Computed values

α-BiB3O6 by HSE06 (remark: without LO-TO splitting) => maximum zone-center phonon frequency (no LO-TO splitting) 1500 cm^-1; vs measured: highest zone-centre phonon 1484 cm⁻¹ (single crystal, 300 K, polarized infrared reflectivity)
Tl3Th(110) surface in Pm-3m, no. 221 by r2SCAN => work function 3.75 eV
Zn3Cu2Sb4O16 in P1, no. 1 by r²SCAN's bands fitted to HSE06's (with spin-orbit coupling) => electronic band gap used (HSE06 hybrid functional, spin-orbit effects included) 2.04 eV
V4Mg2O9 in C2/c, no. 15 by HSE06 => enthalpy of formation -2.71 eV/atom
Ru3MoY2 in P6_3/mmc, no. 194 by r²SCAN+rVV10 => density 8.91 g/cm^3, signed distance to the hull of all other phases (positive above) 13 meV per atom, atomisation energy per atom 6.06 eV/atom, density of states at the Fermi energy 0.79 per eV per atom
sulvanite-type VCu3Te4 by r2SCAN => enthalpy of formation -0.30 eV/atom
Ge2TeS2 in Cc, no. 9, temperature: 600, bands: hse06, carriers: holes, doping: 19 by phonons at Γ and the response to a field (r²SCAN+rVV10) => static relative permittivity supplied to AMSET 9.4, effective polar-mode energy E_po 26 meV
ScNaO2 in R-3m, no. 166 by r2SCAN => V/N 14.1 A^3/atom; vs measured: volume 11.77 Å³/atom (diffraction)
Ba4O3 in R-3m, no. 166 by r2SCAN => spin polarization P of the electric current (P < 0 for minority spin) 0.00 %, smallest principal plasma frequency 1.66 eV, maximum directional plasma frequency ω_p,max 2.67 eV, electron mean free path–resistivity product λρ_0 33.7 10⁻¹⁶ Ω m², ρλ figure of merit along the optimum axis 27.7 10⁻¹⁶ Ω m², product of bulk resistivity and mean free path along the least favourable axis 59.1 10⁻¹⁶ Ω m²
GeSiTe3 in P-31m, no. 162 by Boltzmann equation in r²SCAN+rVV10 => proportion of κ_L due to wave-like phonon tunnelling at 300 K (Boltzmann equation, r2SCAN) 5.23 %, r2SCAN+vdW average phonon linewidth-to-frequency ratio at 300 K 2.0 %
Al2InKTe4(321) surface in I422, no. 97 by r2SCAN => surface energy γ 0.24 J m⁻²
CaLi2SiO4 in I-42m, no. 121 by r²SCAN+rVV10, harmonic => frequency of the lowest-lying optic mode at the Brillouin-zone centre (r²SCAN, imaginary taken as negative) 205 cm^-1, highest zone-centre mode frequency from r²SCAN, neglecting LO–TO splitting 892 cm^-1, lowest cell-doubling phonon frequency (r2SCAN, negative if imaginary) 115 cm^-1, largest imaginary phonon frequency (r2SCAN, given as negative, 0 if none) 0 cm^-1, max. phonon freq. (r2SCAN) 1006 cm^-1, first moment of the normalized r2SCAN phonon density of states 451 cm^-1